Calculated properties

According to PBE+D3(BJ), W3MoSe8 (Imm2) (-0.5% biaxial strain in the (001) plane) (remark: doubtful) has an electron effective mass m* of 0.47 m_0.

At the PET-OMat-S (machine-learned potential) level, orthorhombic Al4HgNiMn2 (Pmmm) (remark: without LO-TO splitting) shows a highest phonon wavenumber at q = 0 (without LO–TO splitting) of 383 1/cm.

At the BKS (force field) level, α-cristobalite SiO2 (P41212) shows a V/N of 13 Å³/atom. Experiment gives it a volume of 14.11 Å³/atom (10 K, diffraction).

At the LDA level, hexagonal ReVSe4 (P-6m2) (remark: doubtful: it includes the strain energy of another functional's geometry) shows an enthalpy of formation of -0.5 eV/atom.

At the HSE06 level, tetragonal ordered Mg0.2Hg0.8S (I-4) shows a calculated minimum vertical band gap of 1.156 eV.

According to r2SCAN, cubic ordered Al0.75In0.25 (Pm-3m) (+1.5% (111) biaxial strain) has a V/N of 19 Å³/atom.

According to PBE+D3(BJ), monoclinic ordered InSe0.75S0.25 (Cm) (+3% (100) biaxial strain, out-of-plane dimension fixed) has a direction-averaged in-plane stress σ_ip (positive for tension) of 2.286 GPa.

According to PBE, rhombohedral AlGaO3 (R-3) has a mass density of 5.104 g/cc and an average nearest-neighbour interatomic distance of 1.899 Å.

At the r2SCAN+rVV10 level, Sn2PtSe6 (P-3m1) (+2.4% uniaxial strain along [11-20]) shows a calculated bandgap energy of 0.0 eV.

At the PBE level, tetragonal Cu2TiHfGe2 (I4mm) shows an electronic DOS in a window of about ±0.4 eV centered on the Fermi energy of 0.381 states/eV per atom.

At the PBEsol level, trigonal W2Nb2Se5Te3 (P3m1) (+1% (0001) biaxial strain) shows an electronic DOS in a window of about ±0.4 eV centered on the Fermi energy of 0.413 states/eV per atom.

According to AM05, monoclinic Mo6WTa (Pm) (+1% (001) biaxial strain) has an electronic DOS in a window of about ±0.2 eV centered on the Fermi energy of 0.539 states/eV per atom.

At the SevenNet-0 (machine-learned potential) level, NbRu (P-6m2) shows an enthalpy of formation of -0.1 eV/atom.

At the PBEsol level, rhombohedral ZnMgSi2O6 (R3) shows a V/N of 9 Å³/atom.

At the PBEsol level, orthorhombic Mg2Na4SeS3 (Fmm2) (uniaxial strain ε = +1.5% along [010]) shows a longest Mg bond length in the first coordination shell of 2.704 Å and a mean lateral strain ε_lat of -0.468 %.

At the PBEsol level, tetragonal ZrOS (remark: doubtful) shows a static dielectric constant of 21.

According to revPBE+D3(BJ), tetragonal GeO2 (+2% (100) biaxial strain, out-of-plane dimension fixed) has an energy difference ΔE with respect to the unstrained lattice of 12.42 meV atom⁻¹ and a direction-averaged in-plane stress σ_ip (positive for tension) of 10.11 GPa.

According to WC, hexagonal SnRh (P63/mmc) (same cell size and shape as PtSn) has a calculated bandgap energy of 0.0 eV.

According to PBE, monoclinic BiPO5 (Cc) (remark: doubtful) has an orientationally averaged effective hole mass (harmonic average) of 2.318 m_0.

According to MEAM (force field), rhombohedral Ni6Pd (R-3) has a V/N of 12 Å³/atom.

At the PBE level, tetragonal Cd3SnSe2Te2 (P4mm) (uniaxial strain ε = +1.6% along [110]) shows an electronic DOS in a window of about ±0.2 eV centered on the Fermi energy of 0.248 states/eV per atom.

At the mBJ level, AlSb (F-43m) (+3% biaxial strain in the (110) plane) shows an orientationally averaged effective hole mass (harmonic average) of 0.203 m_0. Experimentally, unstrained AlSb (F-43m) has a hole mass of 0.4 m_e.

According to PBE, monoclinic AuPtMnCo2Al5 (Pm) (remark: doubtful: it includes the strain energy of another functional's geometry) has an enthalpy of formation of -0.5 eV/atom.

According to LDA, orthorhombic ordered Si0.5Sn0.5 (C222) has an enthalpy of formation of 0.3 eV/atom.

At the PBE level, tetragonal ordered Ga0.5Al0.5Sb (P-4m2) shows a minimum optical phonon frequency ω_min at the Γ point (imaginary modes negative) of 59.82 1/cm.

According to HSE06@PBE, monoclinic ZrMgO3 (Cm) (-3.6% (001) biaxial strain) has a calculated minimum vertical band gap of 4.724 eV.

According to r2SCAN, tetragonal Ti2ZrHfO8 (P422) has an a of 5.069 Å, a unit cell dimension c of 4.876 Å, a mass density of 6.539 g/cc, an average nearest-neighbour interatomic distance of 1.922 Å, a d_min(O–first shell) of 1.868 Å and a longest O bond length in the first coordination shell of 1.868 Å.

At the PBEsol level, 39R-SiC (uniaxial strain ε = +0.75% along [0001]) shows an electron effective mass m* of 0.48 m_0. Measurements on unstrained SiC (alpha, wurtzite, P63mc) find an electron mass of 0.6 m_e (300 K).

According to PBE, monoclinic AlCuIr (C2/m) has an enthalpy of formation of -0.4 eV/atom.

According to PET-OMat-S (machine-learned potential), tetragonal PbSiGe2 (P-4m2) has a shear modulus (VRH average) of 24.46 GPa, a Young's modulus E in the Hill approximation of 62.79 GPa, a C11 of 82.38 GPa, a C12 of 29.05 GPa, a C13 of 35.89 GPa and a C33 of 69.18 GPa.

According to vdW-DF-cx, orthorhombic WTi (Cmmm) (+3% (010) biaxial strain) has an electronic DOS in a window of about ±0.2 eV centered on the Fermi energy of 1.544 states/eV per atom and an avg. Fermi velocity v_F of 3.714 10⁵ m/s.

At the PBEsol level, monoclinic Ni2Co2GeSi3 (Pm) (-3% (100) biaxial strain) shows an a of 5.389 Å, a cell length b of 3.060 Å, a unit cell dimension c of 5.614 Å, a mass density of 7.034 g/cc, an average nearest-neighbour interatomic distance of 2.262 Å and a d_min(Si–first shell) of 2.233 Å.